* Au3Cu (I4/mmm): r2SCAN atomic volume 16.2 Å³/atom [experiment: Au3Cu (Pm-3m): volume 15.58 Å³/atom (diffraction)]
* monoclinic niobium(IV) selenide (NbSe₂) (C2/m): TASK density of states within about 0.4 eV of the Fermi energy 0.503 states/eV per atom
* CaCu5-type YCo₅, [112̄0] axis strained by +2%, remaining dimensions unchanged: AM05 net magnetic moment μ 1.15 μ_B/atom [experiment: unstrained YCo5 (P6/mmm): saturation moment per atom 1.38 μB (average per Co atom)]
* Y4GaAlN6 (C2/m), on the lattice of Y4GaScN6: r2SCAN electron effective mass m* 0.36 m₀
* cubic LiNbRuSi (F4̄3m): LDA atomic volume 13.1 Å³/atom
* rhombohedral Co₄CuAl₅ (R3̄m): WC density of states within about 0.2 eV of the Fermi energy 0.549 states/eV per atom
* orthorhombic MgCdHfO₄ (Imma), fixed MgZnHfO₄ cell: evGW@r2SCAN calculated minimum direct band gap 5.482 eV
* monoclinic Ni₃Bi₂Te₂ (C2/m): PET-OMat-S (machine-learned potential) heat of formation -0.13 eV per atom
* tetragonal Ta₂RuGe₂ (P4/mbm): r2SCAN density of states within about 0.2 eV of the Fermi energy 0.268 states/eV per atom, G_VRH 110.2 GPa, Hill Young's modulus EH 281.4 GPa, elastic stiffness coefficient c11 372.9 GPa, elastic stiffness coefficient c12 161.7 GPa, elastic stiffness coefficient c13 133.1 GPa
* HgS (Pnma): r2SCAN+D3(BJ) atomic volume 24.7 Å³/atom [experiment: HgS (F-43m): volume 25.05 Å³/atom (diffraction)]
* BaAu3Si (P4/nmm): PBEsol density of states within about 0.2 eV of the Fermi energy 0.502 states/eV per atom, G_VRH 23.63 GPa, Hill Young's modulus EH 64.90 GPa, elastic stiffness coefficient c11 94.02 GPa, elastic stiffness coefficient c12 71.13 GPa, elastic stiffness coefficient c13 84.70 GPa
* trigonal BaRhSO₆ (P312): r2SCAN (remark: doubtful) heat of formation -1.53 eV per atom
* cubic Fe₇Ru (Fm3̄m): r2SCAN heat of formation 0.14 eV per atom
* Ca2Ag2MnNi7 (Pm): r2SCAN net magnetic moment μ 0.60 μ_B/atom
* tetragonal La₂Pd₄Ga₃Si (P4̄m2): HISS atomic volume 19.3 Å³/atom
* AgCdGaTe2Se (Cc), +1.5% biaxial strain in the (100) plane: HSE06 calculated minimum direct band gap 0.948 eV, energy difference ΔE with respect to the unstrained lattice 3.824 meV per atom, average of the two in-plane principal stresses (tension taken as positive) 1.243 GPa